HSE06 on r2SCAN geometries (VASP) predicts that substitutional Se solute on the P site at a coherent (111) twin boundary in gallium phosphide (No. 216) (rotation twin, q = +1) (remark: not checked against measurements; uncertain by about 0.005 eV from the potential step across the fault) has a segregation energy (on the site nearest the fault plane, negative if bound, from the side of the polar fault on which the guest's energy is lower) of -0.022 eV.

RPBE gives SrSn (No. 63) (lattice parameters ordered b > a > c) a lattice constant a of 5.162 Å, a lattice constant b of 12.358 Å and a lattice constant c of 4.610 Å. As measured, it has a = 5.033, b = 12, c = 4.493 Å (diffraction, on the paper's own axes).

r2SCAN+rVV10 gives layered hexagonal (held flat) GaN with Sc on 16.7% of the cation sites (stress-free, one quasi-random Ga40Sc8N48 cell) a volume per cation site of 22.75 Å³ and a c/a ratio of 1.364.

HSE06 on r2SCAN+rVV10 geometries predicts that orthorhombic antipolar HfO₂ (space group No. 61, Pbca) containing silicon on 9.38% of its cation sites (zero stress, one Hf₂₉Si₃O₆₄ special quasirandom structure (SQS)) (remark: not checked against measurements; the polar phase is strongly distorted) has a highest filled level relative to the polar Pca21 phase's (aligned at the anions) of 0.23 eV and a lowest empty level relative to the polar Pca21 phase's (aligned at the anions) of -0.40 eV.

ωB97M-V//ωB97X-D3(BJ) gives gaseous ReO3 (name: rhenium trioxide) a Re 5d share of the orbital emptied by vertical ionization of 47 %, a Re 6s share of the orbital emptied by vertical ionization of 25 %, a O 2p share of the orbital emptied by vertical ionization of 23 %, a share of the orbital emptied by vertical ionization that lies outside the free atoms' occupied shells of 5 % and a root-mean-square radius of the orbital emptied by vertical ionization of 1.4 Å.

r2SCAN meta-GGA predicts that an In atom (bonded to 5 O; to 4 O without the defect; 3.12 Å from the defect) at interstitial H (charge +1; as a hydroxyl; nearest metals In at 2.8 Å, Ga at 2.9 Å, In at 2.9 Å, In at 3.1 Å and In at 3.1 Å) in In-Ga-O in the amorphous phase (In:Ga at. ratio 3:1) (remark: not checked against measurements; a learned potential made the glass; includes a lasting rearrangement of the glass; without the cell's charged background, about 0.2 eV higher per unit of positive charge; with the core hole its sign may differ) has an initial-state In 1s binding-energy shift (relative to its element's mean in the defect-free film) of 0.56 eV and an initial-state In 1s binding-energy shift (relative to the same atom without the defect) of 0.02 eV.

DD-PBE0 gives F_i in a-Ga-Zn-O (Ga:Zn = 1:1) (site occupied as fluoride at defect charge -1, F sitting 1.97 and 2.43 Å from two Zn cations and 2.05 Å from one Ga, electron chemical potential at the CBM, ½F₂ reference state) (remark: a learned potential made the glass; not checked against measurements; one site in one model) a formation energy (charge -1) of -4.15 eV.

r2SCAN-D4//ωB97X-D3(BJ) predicts that gaseous Ta(NEt2) (name: (diethylamido)tantalum) has an electronic energy of the quintet relative to the triplet of 0.17 eV.